Computed values

Task: estimate the AM05 result for ZnTe in F-43m.
Answer: volume 28.3 Å^3/atom
Experiment gives ZnTe (F-43m) a volume of 28.08 Å³/atom (diffraction).

Task: estimate the DFT (LDA) result for smithsonite (zinc(II) carbonate).
Answer: volume 8.9 Å^3/atom
As measured, it has a volume of 9.39 Å³/atom (diffraction).

Q: What does vdW-DF-cx give for orthorhombic K₄Nb₂S₁₁ in Pca2₁?
A: The volume is 25.5 Å^3/atom.
When it is measured, the volume is 25.87 Å³/atom (293 K, diffraction).

Task: estimate the DFT-PBEsol result for γ-titanium monoaluminide in P4/mmm.
Answer: volume 15.8 Å^3/atom

Task: estimate the optB88-vdW result for orthorhombic InBr (indium monobromide) in Cmcm.
Answer: volume 32.8 Å^3/atom
Experimentally, InBr (Cmcm) has a volume of 32.67 Å³/atom (diffraction).

Q: What does DFT (r2SCAN) give for C15 HoPt₂?
A: The volume is 18.4 Å^3/atom.
Experimentally, it has a volume of 18.19 Å³/atom (diffraction).

Q: What does HSE06+D3 give for trigonal Li₂ZrF₆ (dilithium hexafluorozirconate) in P3̄1m?
A: The volume is 10.8 Å^3/atom.
As measured, it has a volume of 11.09 Å³/atom (diffraction).

Q: What does AM05 give for hcp gadolinium metal?
A: The volume is 31.2 Å^3/atom.
As measured, Gd (P63/mmc) has a volume of 33.10 Å³/atom (diffraction).

Q: What does DFT-PBEsol give for orthorhombic FeOCl (ferric oxychloride) in Pmmn?
A: The volume is 16.4 Å^3/atom.
Experiment gives FeOCl (Pmmn) a volume of 16.47 Å³/atom (diffraction).

Q: What does SCAN give for hexagonal W₅B₂₁ in P6₃/m?
A: The volume is 8.4 Å^3/atom.

Q: What does hybrid DFT (HSE06) give for KIO4 in I41/a?
A: The volume is 17.9 Å^3/atom.
Experimentally, KIO4 (I41/a) has a volume of 17.49 Å³/atom (diffraction).

Q: What does LAK give for monoclinic K₃Nb₂AsSe₁₁ in Cc?
A: The volume is 29.8 Å^3/atom.
When K3Nb2AsSe11 (Cc) is measured, the volume is 27.76 Å³/atom (diffraction).

Q: What does DFT (r2SCAN) give for CrSi in P213?
A: The volume is 12.3 Å^3/atom.
In experiments on it, the volume is 12.33 Å³/atom (diffraction).

Q: What does vdW-DF-cx give for hexagonal La₃CuGeSe₇ in P6₃?
A: The volume is 25.0 Å^3/atom.
As measured, La3CuGeSe7 (P63) has a volume of 25.46 Å³/atom (diffraction).

Q: What does HSEsol give for Ta3N5 in Cmcm?
A: The volume is 12.5 Å^3/atom.
As measured, it has a volume of 12.82 Å³/atom (diffraction).

Q: What does r2SCANh give for rhombohedral gallium trifluoride?
A: The volume is 11.4 Å^3/atom.
Experimentally, GaF3 (R-3c) has a volume of 11.77 Å³/atom (293 K, diffraction).